## hexagonal WO3 (space group P6/mmm)
PET-OMat-S (machine-learned potential) results
average volume per atom: 16 Å³/atom
experiment: volume = 14.99 Å³/atom (diffraction)

## ordered Hf0.5Zr0.5H2 (space group C2/m)
DFT (PBEsol) results
density of states N(E) averaged over approximately EF ± 0.2 eV: 0.183 states/eV per atom

## V2CN (space group P4/mmm), B substituting for C, 25% B
DFT (PBEsol) results
density of states N(E) averaged over approximately EF ± 0.4 eV: 0.607 states/eV per atom

## Ge6Si (space group C2/m), neutral germanium-on-silicon antisite (Ge(Si)), silicon-rich, 56 atoms/cell
PW91 results
remark: doubtful: it includes the strain energy of another functional's geometry
formation enthalpy: -0.1 eV

## HfSSe (space group C2/m)
DFT (r2SCAN) results
computed minimum vertical band gap: 0.745 eV

## TeSe7 (space group Pm-3m)
PET-OMAD-S (machine-learned potential) results
bulk modulus K: 72 GPa

## BiSbSeTe2 (space group R3m), sheet, 2 layers
PBE+D3(BJ) results
energy of cleavage: 0.5 J m⁻²

## SrCaPbSnO6 (space group Cm)
PBE+D3(BJ) results
remark: doubtful
harmonic average of the effective mass of holes over crystal directions: 2.322 m0

## Ta3Mo (space group P4/mmm)
EAM (force field) results
ΔE_mix vs. Im-3m Mo and Im-3m Ta: -71.55 meV atom⁻¹

## HgAlInTe4 (space group C2)
DFT (PBEsol) results
HgAl2Te4–HgIn2Te4 mixing energy (I-4 endmembers as reference): -2.897 meV atom⁻¹

## CoZnO3 (space group R-3), neutral interstitial oxygen (O(i)), 40 atoms per supercell
DFT (PBE) results
total spin magnetic moment of the cell: 7.999 Bohr magnetons
max. atomic spin moment ms: 0.717 Bohr magnetons

## YScN2 (space group P3m1)
DFT (PBE) results
computed energy gap between occupied and unoccupied states: 0.000 eV